r²SCAN+rVV10 predicts that YbI2 (space group P-3m1) has a calculated Eg^dir of 0.87 eV and a calculated electronic band gap Eg with SOC included of 0.33 eV.

r²SCAN predicts that CsNbB2O6 (space group Pmn21) has a calculated Eg^dir of 4.00 eV.

r²SCAN+U gives NiCrF6 (space group #148) a calculated Eg^dir of 1.12 eV.

r²SCAN+rVV10 gives 6R-PbI2 a calculated Eg^dir of 2.60 eV and a calculated electronic band gap Eg with SOC included of 1.75 eV. In the lab, PbI2 (2H, P-3m1) shows a band gap of 2.55 eV (series limit of Wannier exciton lines, optical absorption). In the lab, PbI2 (hexagonal, P-3m1) shows a band gap of 2.57 eV.

r²SCAN predicts that CaP6N12H4 (space group #64) has a calculated Eg^dir of 4.78 eV.

r²SCAN+rVV10 gives Cd4ZnTe5 (space group #160) a calculated Eg^dir of 1.15 eV and a calculated electronic band gap Eg with SOC included of 0.89 eV. When Cd0.8Zn0.2Te (alloy, F-43m) is measured, the optical gap is 1.57 eV (300 K, transmission cut-on energy, optical transmission). When Cd4ZnTe5 (alloy, F-43m) is measured, the band gap is 1.57 eV (300 K, optical transmission cut-on).

r²SCAN+U+rVV10 gives FeI2 (space group #12) a calculated Eg^dir of 2.46 eV and a calculated electronic band gap Eg with SOC included of 2.18 eV.

r²SCAN+U gives Al2MoF9 (space group #164) a calculated Eg^dir of 4.98 eV.